* orthorhombic ordered WGe0.5Si1.5 (0 0 1) (Imma, orthorhombic), 4.0 Å thick film: MACE-MPA-0 (machine-learned potential) γ_surf 1.9 J/m2
* trigonal MoSTe (P-3m1, trigonal), two-dimensional (2D) nanosheet, layer count 3: PBE+D3(BJ) mean distance to the closest neighbouring atom 2.515 Å, geometric thickness (center to center of the outermost atoms) 16.34 Å, mean interlayer d-spacing 6.477 Å
* Gd8O8Se3S (P-3m1): SevenNet-l3i5 (machine-learned potential) ΔHf -3.1 eV per atom
* hexagonal InGaO3 (P63/mmc), (10-10) surface, 5.7 Å film: HSE06@PBE calculated direct gap Eg,dir 3.064 eV; vs expt.: bulk InGaO3 (β-Ga2O3 type, C2/m): band gap = 3.3 eV (approximate)
* tetragonal LaIrSi3 (1 0 0) (I4mm, tetragonal), 8.6 Å thick film: r2SCAN (remark: doubtful: it includes the strain energy of another functional's geometry) γ_surf 1.3 J/m2
* BiSbTe3 (R3m), sheet, 2 layers: PBE+D3(BJ) mh* (harmonic average over directions) 0.238 m0
* hexagonal La2Zn6PbSi3 (P-6m2, hexagonal): revTPSS (remark: doubtful: it includes the strain energy of another functional's geometry) ΔHf -0.1 eV per atom
* Ge3Si3N8 (P-6), In substituting for Ge, 1 in 6: PBEsol (remark: doubtful: the moment doesn't fit the electron count, so bands are partly filled on this k-mesh) total spin moment per cell 0.669 μB, largest single-site spin moment (m_max) 0.193 μB
* monoclinic LaLuO3 (P21/m, monoclinic): MACE-MPA-0 (machine-learned potential) (remark: without LO-TO splitting) highest Γ-point phonon frequency 529 cm⁻¹
* As2Se3, neutral selenium vacancy defect (Vac_Se) (site 1 of 3) in a sheet, 30-atom host supercell: r2SCAN (remark: doubtful) ionisation energy 5.5 eV
* trigonal CdZn5O6 (P3m1, trigonal), sulfur-for-oxygen substitution (S_O) (site 4 of 6), substituted fraction x = 1/24: PBE lattice constant a 3.356 Å, c lattice constant 16.47 Å, average of the 4 shortest interatomic distances from the doping site 2.251 Å, volume change per atom 2.188 %
* rhombohedral Hf2ZrS6 (R-3, rhombohedral): GLLB-SC calculated direct gap Eg,dir 2.389 eV
* InSn (P4/mmm): PBE average DOS within approximately ±0.4 eV of the Fermi level 0.540 states/eV per atom, direction-averaged Drude plasma frequency 9.853 eV, in-plane Drude plasma frequency 10.02 eV, intraband plasma frequency ωp (E ∥ c) 9.505 eV, bulk resistivity × MFP, directional mean 7.168 10⁻¹⁶ Ω m², product of resistivity and electron mean free path in the ab plane 6.965 10⁻¹⁶ Ω m²
* RhCo (P-6m2), (11-20) surface, 7.9 Å film: LDA average DOS within approximately ±0.2 eV of the Fermi level 1.795 states/eV per atom, spin polarization around the Fermi energy -18.94 %, largest single-site spin moment (m_max) 1.845 μB
* BaCu2As2 (I4/mmm): PBEsol lattice constant a 4.217 Å, c lattice constant 11.24 Å, D_calc 6.881 g/cm3, mean distance to the closest neighbouring atom 2.636 Å, smallest interatomic separation 2.455 Å; vs expt.: a = 4.446, c = 10.07 Å
* monoclinic HfZrS3Se (Cm, monoclinic): PBE+D3(BJ) mh* (harmonic average over directions) 0.553 m0
* MgSnAs2 (R3m): PBE cell volume per atom 29 Å³/atom
* trigonal ordered Na0.5Li0.5S (P3m1, trigonal), neutral lithium vacancy defect (Vac_Li) (site 3 of 4), 48-atom host supercell: PBE mean outward relaxation of the nearest neighbours around the defect 0.129 Å, maximum change in position of a host atom 0.159 Å
* HfZrO4 (C2/m), sheet, 1 layer: rev-vdW-DF2 conduction-band effective mass 1.43 m0
* orthorhombic YAlO3 (1 0 0) (Pnma, orthorhombic), 10.7 Å thick film: revPBE electron affinity χ 2.5 eV
* tetragonal RuNiAl2 (1 1 0) (P4/mmm, tetragonal), 8.4 Å thick film: PBEsol γ_surf 2.2 J/m2
* monoclinic ordered Sn0.25Si0.75O2 (C2/m, monoclinic): r2SCAN Si–neighbour distance averaged over the 6 closest atoms 1.805 Å
* Ta2CS, (11-20) thin film, about 8 Å thick, orientation given in the ordered crystal's axes, with nitrogen in place of the outermost carbon: PBEsol average DOS within approximately ±0.2 eV of the Fermi level 0.513 states/eV per atom
* HfMoC (P3m1), neutral Hf vacancy, 27-atom cell: WC (remark: doubtful: the average over energy may be far from the value at the Fermi level itself, and can even change the other way) average DOS within approximately ±0.4 eV of the Fermi level 0.623 states/eV per atom